According to hybrid DFT (HSE06), the neutral point defect v_Ag (next to 8 Ag and 4 Cu) in Ag₄Cu [I4/mmm, #139] (25-atom cell) has a D(E) averaged from about 0.4 eV below to about 0.4 eV above EF of 0.231 states/eV per atom. Experiment gives bulk ZnSnO3 (R-3) an optical gap of 3.7 eV (at an unstated temperature, by optical absorption). At the HSE06@PBE level, a (0001)-oriented ilmenite zinc tin trioxide surface (14.0 Å film) shows a calculated band-gap energy of 3.63 eV. According to hybrid DFT (HSE06), a (110)-oriented AgCu₅ surface [Amm2, #38] (5.5 Å film) (remark: doubtful: it includes the strain energy of another functional's geometry) has a surface energy γ of 1.28 J/m^2. At the hybrid DFT (HSE06) level, a (100)-oriented YBiV₂O₈ surface [I4̄m2, #119] (3.6 Å film) shows an electron affinity χ of 3.21 eV. At the AM05 level, MgLa₂Zn₄Si₃ [C222, #21] shows a D(E) averaged from about 0.4 eV below to about 0.4 eV above EF of 0.325 states/eV per atom. According to DFT (PBEsol), a (110)-oriented Mo₅Pt₄ surface [I4/mmm, #139] (11.8 Å film) has an electron work function of 4.64 eV. According to MGGAC, the (100) surface of ZrCoSi3 [Cmmm] (7.6 Å film) has an electron work function of 4.69 eV. At the DFT-LDA level, Se substituting for Te in LaYBiTe [R3m] (1 in 7) shows a substitutional energy of -0.61 eV. At the DFT (PBEsol) level, a (010)-oriented Ru₃Co₂Ni₂ surface [Cm, #8] (3.9 Å film) shows a net spin moment of 0.44 μB/atom. At the DFT (r2SCAN) level, a (110)-oriented MgAg₂Cu surface [Fm3̄m, #225] (4.4 Å film) (remark: doubtful) shows a D(E) averaged from about 0.2 eV below to about 0.2 eV above EF of 0.377 states/eV per atom. According to DFT (PBEsol), CdHg₄ZnS₆ [Cm, #8] has a Hill-averaged shear modulus GH of 18.11 GPa, a Young's modulus (Voigt–Reuss–Hill average) of 49.57 GPa, a ν_VRH of 0.369, a longitudinal sound velocity vl (polycrystalline) of 3.595 km/s, a vt (polycrystal) of 1.639 km/s and a θD^el of 190.5 K. At the DFT (PBEsol) level, a (101)-oriented La₂Rh₂Pd surface [P4/mbm, #127] (5.1 Å film) shows a surface energy γ of 1.13 J/m^2.